{"compound": "Zr3Bi", "space_group": "Pm-3n", "method": "r2SCAN+rVV10", "volume per atom [A^3/atom]": 22.8}
{"compound": "LaCu2Sb2", "space_group": "P4/nmm", "method": "r²SCAN", "volume per atom [A^3/atom]": 21.9}
{"compound": "LuPd2Pt", "space_group": "P4/mmm", "method": "r²SCAN", "volume per atom [A^3/atom]": 16.6}
{"compound": "ScAgAu3", "space_group": "Cm", "method": "r²SCAN", "volume per atom [A^3/atom]": 17.7}
{"compound": "Li2MgZnSb2", "space_group": "I-42d", "method": "rev-vdW-DF2", "volume per atom [A^3/atom]": 23.0}
{"compound": "LiBiO2", "space_group": "Pccm", "method": "r²SCAN", "volume per atom [A^3/atom]": 14.3, "experiment": "LiBiO2 (Ibam): volume 14.51 Å³/atom (diffraction)"}
{"compound": "(BF3)2(PF3)", "space_group": "P3m1", "method": "r2SCAN+rVV10", "volume per atom [A^3/atom]": 16.6}
{"compound": "Nb2Au3Cd2", "space_group": "I4/mmm", "method": "r2SCAN+rVV10", "volume per atom [A^3/atom]": 18.3}
{"compound": "La7Mo7O30", "space_group": "R-3", "method": "r2SCAN+U", "volume per atom [A^3/atom]": 13.2}
{"compound": "NaTaS2", "space_group": "P6_3mc", "method": "r²SCAN", "volume per atom [A^3/atom]": 17.7}
{"compound": "Ag3CuCl4", "space_group": "P-43m", "method": "r²SCAN", "volume per atom [A^3/atom]": 24.7}
{"compound": "RbCaCl3", "space_group": "R-3c", "method": "r²SCAN", "volume per atom [A^3/atom]": 30.4}
{"compound": "low-cristobalite AlPO4", "method": "r²SCAN", "volume per atom [A^3/atom]": 14.7, "experiment": "AlPO4 (P3221): volume 12.88 Å³/atom (298 K, diffraction)"}
{"compound": "Li2RhGa", "space_group": "F-43m", "method": "r²SCAN", "volume per atom [A^3/atom]": 13.2, "experiment": "volume 13.72 Å³/atom (diffraction)"}
{"compound": "Na4Nb3SbO12", "space_group": "R-3", "method": "r²SCAN", "volume per atom [A^3/atom]": 11.8}
{"compound": "TlTaF6", "space_group": "R-3", "method": "r²SCAN", "volume per atom [A^3/atom]": 16.3}